- tantalum disulfide in R-3m, #166: HSEsol calculated band gap 0.0 eV
- ScHfAu4, (010) thin film, ~9 Å slab cut parallel to {100} of the tetragonal parent structure, with Ag occupying the outermost Au sites: GAM density of states within about 0.2 eV of the Fermi level 0.547 states/eV per atom
- Ag5Sn in C2/m, #12: r2SCAN+SOC density of states within about 0.2 eV of the Fermi level 0.236 states/eV per atom
- YRh2B2C, (100) thin film, ~8 Å thick: HSE06 calculated band gap 0.0 eV
- Ta2RhC in R-3m, Nb substituting for Ta, 1 in 14: HSE12 density of states within about 0.4 eV of the Fermi level 0.339 states/eV per atom
- Ga2AlBAs4 in Cm, S substituting for As (site 1 of 4), 1 in 36: LDA (remark: doubtful: it includes the strain energy of another functional's geometry) substitution energy -0.4 eV
- WMoSSe3 in P21/m, #11, freestanding sheet, 2 monolayers: HSE06+D3 calculated band gap 1.9 eV
- HfMoNi6 in P-6m2, Mn substituting for Ni (site 1 of 2), 1 in 18: SevenNet-0 (machine-learned potential) substitution energy 0.6 eV
- Pb4Sn2Te5Se in C2/m: PET-OMAD-S (machine-learned potential) volume 32 Å³/atom
- Hf4CuZn(110) surface in P4/mmm, #123, 4.5 Å thick layer: PBEsol density of states within about 0.2 eV of the Fermi level 1.305 states/eV per atom
- K2HfH6(10-10) surface in P-62m, #189, 10.9 Å thick layer: TASK (remark: doubtful: the result may have an error that comes from the set-up or the analysis) calculated band gap 3.8 eV
- HfTiCu(110) surface in P4/nmm, #129, 10.8 Å thick layer: LDA work function 4.1 eV
- Hf5Zn3 in P4/mmm: r2SCAN lattice constant a 3.234 Å, lattice constant c 14.58 Å, density 11.86 g/cm³, mean distance to the nearest neighbour 2.877 Å, shortest distance between two atoms 2.852 Å
- Ni3Sn2Sb2(010) surface in Cm, #8, 10.1 Å thick layer: r2SCAN+rVV10 surface energy 1.2 J/m2
- YScZnIn(110) surface in F-43m, #216, 10.0 Å thick layer: PBEsol work function 3.8 eV
- Cu2MnSiS4 in Pmn21: r2SCAN+rVV10 largest spin moment on one atom 4.301 μB; vs lab value: ordered moment = 4.1 μB (for Mn, 2 K, neutron powder diffraction)